* PaOBr<sub>3</sub> [C2/m, #12], under +1.2% shear between [100] and [010]: CHGNet 0.3.0+D3(BJ) (machine-learned potential) energy relative to the unstrained cell 0.026 meV/atom, shear stress 0.017 GPa
* SbScSe<sub>2</sub>Te, ultrathin sheet: GGA-PBEsol (remark: doubtful) ionization energy 4.67 eV
* InAl3N4 [P3m1], -1% biaxial strain in the (0001) plane: GGA-PBEsol energy relative to the unstrained cell 2.863 meV/atom, mean in-plane stress, positive in tension -3.851 GPa
* HfSi [P6<sub>3</sub>/mmc, #194]: GGA-PBE energy of formation -0.15 eV/atom; vs experiment: HfSi (Pnma): formation enthalpy -34 kcal/mol (298 K, listed as formation energy)
* MnCl2, sheet, on the lattice of MgCl2: WC hole mass (harmonic mean over directions) 1.055 m_e, largest spin moment on one atom 4.615 μB
* ordered GaP<sub>0.5</sub>As<sub>0.5</sub> [R3m, #160]: GGA-PBEsol energy of formation -0.35 eV/atom
* Sr<sub>3</sub>ZnPtO<sub>6</sub> [R-3c, #167]: GGA-PBE energy of formation -2.03 eV/atom
* Sc3InGa2N6 [P3m1]: r²SCAN lowest optical phonon at the zone centre (negative if imaginary) 75.49 cm⁻¹, mean electronic relative permittivity 8.418, long-wavelength refractive index (mean over directions) 2.901
* wurtzite InP [P6<sub>3</sub>mc, #186]: GGA-PBE volume 26.4 Å³/atom; vs experiment: InP (F-43m): volume 25.41 Å³/atom (diffraction)
* InAlO<sub>3</sub> [Pm-3m, #221], pressurized to 4 GPa: LDA (VWN) density of states within about 0.2 eV of the Fermi level 0.265 states/eV per atom
* LaFe2P2 [I4/mmm], +0.8% biaxial strain in the (001) plane: GGA-PBE density of states within about 0.2 eV of the Fermi level 0.710 states/eV per atom, energy relative to the unstrained cell 1.330 meV/atom, mean in-plane stress, positive in tension 1.835 GPa
* MoSSe, ultrathin sheet: LDA theoretical band gap 1.56 eV
* Ge<sub>3</sub>Si<sub>2</sub>C [P3m1, #156], biaxial ε<sub>∥</sub> = -0.5%, (0001) plane: GFN1-xTB (tight binding) volume 19.8 Å³/atom
* GeSiN<sub>2</sub>O [P2<sub>1</sub>, #4], biaxial ε<sub>∥</sub> = -2%, (100) plane: GGA-PBE volume 12.8 Å³/atom
* IrCu3Al8 [C222], +2% biaxial strain in the (001) plane: GGA-PBE density of states within about 0.4 eV of the Fermi level 0.412 states/eV per atom, mean in-plane stress, positive in tension 3.214 GPa
* ScBi<sub>2</sub>FeO<sub>6</sub> [R3, #146]: LAK (remark: not the ground state; doubtful) hole mass (harmonic mean over directions) 1.484 m_e
* ZrVSiGe [Pmm2, #25], pressurized to 10 GPa: GGA-PBEsol density of states within about 0.2 eV of the Fermi level 0.523 states/eV per atom
* SnCdO2 [P4mm]: r2SCAN+rVV10 volume 16.5 Å³/atom
* TaTi<sub>3</sub>O<sub>8</sub> [Cmmm, #65]: GGA-PBE density of states within about 0.4 eV of the Fermi level 0.361 states/eV per atom, spin polarisation near the Fermi level 45.21 %
* NiFeSb [F-43m, #216]: GGA-PBEsol (remark: not the ground state; without LO-TO splitting) top optical phonon 238 cm-1
* Cd2ZnSeTe2 [P3m1], +1.5% biaxial strain in the (0001) plane, other dimensions held: PET-OMAD-S (machine-learned potential) (remark: without LO-TO splitting) top optical phonon 183 cm-1
* PdSeS [Pca2<sub>1</sub>, #29], biaxial ε<sub>∥</sub> = +1.5%, (001) plane: rVV10 lattice constant a 7.704 Å, lattice constant b 5.941 Å, lattice constant c 5.723 Å, density 5.514 g/cm³, mean distance to the nearest neighbour 2.327 Å, shortest distance from Pd to its first shell of neighbours 2.388 Å
* ordered Ga<sub>0.5</sub>Al<sub>0.5</sub>P [P3m1, #156]: GGA-PBEsol lattice constant a 3.844 Å, lattice constant c 6.328 Å, density 3.253 g/cm³, mean distance to the nearest neighbour 2.358 Å
* Hf<sub>2</sub>VN<sub>3</sub> [P-3m1, #164], biaxial ε<sub>∥</sub> = +2.4%, (11-20) plane: LAK theoretical band gap 0.00 eV
* GaInBN<sub>3</sub> [P3m1, #156]: rev-vdW-DF2 energy of formation 0.40 eV/atom
* rutile (TiO<sub>2</sub>), biaxial ε<sub>∥</sub> = -2%, (001) plane: GFN1-xTB (tight binding) mean electron mass 1.08 m_e; vs experiment: unstrained TiO2 (anatase, I41/amd): electron mass 1 m_e (smallest effective mass, slightly oxygen-deficient)
* Sn3SeTe2 [P-3m1]: PET-MAD-S 1.6 (machine-learned potential) volume 30.8 Å³/atom
* NbFe<sub>6</sub>Ge<sub>6</sub> [P6/mmm, #191]: GGA-PBEsol energy of formation -0.25 eV/atom
* Sr2MgWO6 [I4/m], -0.5% uniaxial strain along [001]: LDA (remark: doubtful) hole mass (harmonic mean over directions) 1.877 m_e
* ScAlN2 [C2/m], +1.6% biaxial strain in the (010) plane: LDA theoretical smallest direct gap 1.134 eV
* NaTaO<sub>3</sub> [Cmcm, #63]: GGA-PBEsol theoretical smallest direct gap 3.724 eV; vs experiment: NaTaO3 (perovskite, Pnma): band gap 4.0 eV (approximate)
* AlB<sub>7</sub>P<sub>8</sub> [Pmm2, #25]: HSE06@PBE theoretical band gap 1.00 eV